Simulation summary

[DFT-r2SCAN] trigonal As4 Ca3 Cu2 Sn2 (P-3m1, No. 164): volume = 23.7 Å³/atom
[DFT-PBEsol] orthorhombic C1 Ge3 Si2 (Imm2, No. 44): density of states within about 0.2 eV of the Fermi level = 0.051 states/eV per atom, shear modulus (Hill average) = 69.24 GPa, Young's modulus (Hill average) = 168.7 GPa, Poisson's ratio (Hill average) = 0.218, Vickers hardness (empirical estimate) = 10.46 GPa, longitudinal speed of sound in a polycrystal = 6.565 km/s
[TASK] rhombohedral H6 Lu1 Rh1 (R-3m, No. 166): mean electron effective mass = 0.48 m_e
[DFT-HSE06] cubic Mg1 O2 (Pa-3, No. 205), -1% (001) biaxial strain: computed band gap = 6.38 eV; vs experimental value: Mg1 O2 (Pa-3): optical gap = 4.41 eV (nanostructure, UV-Vis absorption)
[DFT-r2SCAN] trigonal C1 Sc2 (P-3m1, No. 164), +1% (0001) biaxial strain: lattice constant a = 3.356 Å, lattice constant c = 5.650 Å, density = 3.071 g/cm³, mean distance to the nearest neighbour = 2.291 Å, shortest distance from C to its first shell of neighbours = 2.291 Å, longest distance from C to its first shell of neighbours = 2.291 Å
[SevenNet-0 (machine-learned potential)] Mo2PtRh (Pmm2): lowest optical phonon at the zone centre (negative if imaginary) = 63.72 cm⁻¹
[DFT-r2SCAN] orthorhombic Mo1 Ta7 (Cmmm, No. 65): lattice constant a = 6.581 Å, lattice constant b = 13.15 Å, lattice constant c = 3.273 Å, density = 15.98 g/cm³, mean distance to the nearest neighbour = 2.816 Å, shortest distance from Mo to its first shell of neighbours = 2.791 Å
[DFT-PBEsol] tetragonal Ni2 Si2 Ta1 (I4/mmm, No. 139): formation energy = -0.58 eV/atom
[optB88-vdW] rhombohedral Ge3 Sn1 (R3m, No. 160), -0.5% (0001) biaxial strain: density of states within about 0.2 eV of the Fermi level = 0.084 states/eV per atom, energy relative to the unstrained cell = 0.496 meV/atom, mean in-plane stress, positive in tension = -0.618 GPa
[DFT (LDA)] Ca2IrNi (R3m) (remark: doubtful: it includes the strain energy of another functional's geometry): formation energy = -0.24 eV/atom
[WC] rhombohedral Ga3 Mg2 Ru1 (R-3m, No. 166): density of states within about 0.2 eV of the Fermi level = 0.381 states/eV per atom
[PET-MAD-S 1.6 (machine-learned potential)] Rb2NaBaF6 (Fm-3m) (remark: without LO-TO splitting): highest zone-center phonon frequency = 405 cm-1
[DFT-r2SCAN] monoclinic Al2 As3 In6 N5 (Cm, No. 8): lowest optical phonon at the zone centre (negative if imaginary) = 44.44 cm⁻¹
[SevenNet-l3i5 (machine-learned potential)] trigonal Cd2 Mg1 S2 Te1 (P3m1, No. 156), +3% (0001) biaxial strain: lowest optical phonon at the zone centre (negative if imaginary) = 36.30 cm⁻¹
[DFT-r2SCAN] TiMo5 (P4/mmm): resistivity times mean free path, ρλ (along c) = 10.50 10⁻¹⁶ Ω m²
[EAM (force field)] Zr4Cu3PdAl4 (P2/m): shear modulus (Hill average) = 34.03 GPa, Young's modulus (Hill average) = 92.97 GPa, highest zone-centre vibration of the computed cell = 391.7 cm⁻¹, energy of mixing from ZrCuAl and ZrPdAl in the Imma structure = 1.069 meV/atom, Poisson's ratio (Hill average) = 0.366, longitudinal speed of sound in a polycrystal = 5.057 km/s
[DFT-r2SCAN] tetragonal Mo1 S4 Sn1 (I-4, No. 82) (remark: doubtful: the gap is so narrow that the bands may be inverted): hole mass (harmonic mean over directions) = 0.293 m_e
[DFT-PBEsol] trigonal As3 In4 N1 (P3m1, No. 156), pressurized to 6 GPa: lowest optical phonon at the zone centre (negative if imaginary) = 19.07 cm⁻¹
[DD-RSH-CAM] Mg2Zn3CdS2Se4 (P1), -1.5% biaxial strain in the (100) plane: computed band gap = 3.52 eV
[DFT-r2SCAN] orthorhombic Al3 O7 Ta1 (C2221, No. 20) (remark: without LO-TO splitting): highest zone-center phonon frequency = 993 cm-1
[DFT-PBEsol] tetragonal Bi2 Cu1 O2 Y2 Zn1 (P-4m2, No. 115): volume = 19.4 Å³/atom
[PBEsol on HSE06 bands+SOC] cubic Ga1 Ir1 Li1 Nb1 (F-43m, No. 216): electron mobility at 300 K (mean over directions) = 417.6 cm²/(V s), hole mobility at 300 K (mean over directions) = 541.1 cm²/(V s)
[vdW-DF3-opt1] cubic O3 Pb1 Ta1 (Pm-3m, No. 221) (remark: without LO-TO splitting): highest zone-center phonon frequency = 551 cm-1
[rVV10] Ca2CdIBr5 (Cm): formation energy = -1.89 eV/atom
[MACE-MPA-0 (machine-learned potential)] Ta6PdSb (Pm-3): shear modulus (Hill average) = 76.17 GPa, Young's modulus (Hill average) = 205.9 GPa, elastic constant C11 = 372.0 GPa, elastic constant C12 = 161.2 GPa, elastic constant C44 = 61.15 GPa, Poisson's ratio (Hill average) = 0.352
[SevenNet-l3i5 (machine-learned potential)] rhombohedral As2 Be1 Rb4 (R-3m, No. 166) (remark: without LO-TO splitting): highest zone-center phonon frequency = 820 cm-1
[optB86b-vdW] tetragonal Lu1 Os1 Si3 (I4mm, No. 107): volume = 16.9 Å³/atom
[DFT-HSE06] V6C3N (R3): density of states within about 0.2 eV of the Fermi level = 0.485 states/eV per atom
[PET-OMat-S+D3(BJ) (machine-learned potential)] trigonal In1 Li2 Na1 P2 (P-3m1, No. 164): lowest optical phonon at the zone centre (negative if imaginary) = -102.6 cm⁻¹
[DFT-r2SCAN] Fe3GaAl2 (P4/mmm), -2.4% biaxial strain in the (001) plane (remark: doubtful: it relaxed to a cell whose proportions differ from the given one's by over 8%): net magnetic moment = 1.00 μB/atom
[HSE06+BSE] wurtzite SiC: refractive index at 589 nm with excitons = 2.696; vs experimental value: refractive index = 2.6686 (2H, at 500 nm)
[MS-B86bl] CuAl2-type In2Cu, [001], [100] shear strain component = +4.5%: computed band gap = 0.00 eV